Pu2Ni17 (P63/mmc): theory against experiment

Density. Calculations give 10.57 g/cm³ with r²SCAN. In the lab it is 10.3 g/cm³ (Th2Ni17 type, X-ray).

Volume. Calculations give 12.29 Å³/atom with r²SCAN. In the lab it is 12.56 Å³/atom (diffraction) and 12.55 Å³/atom (diffraction).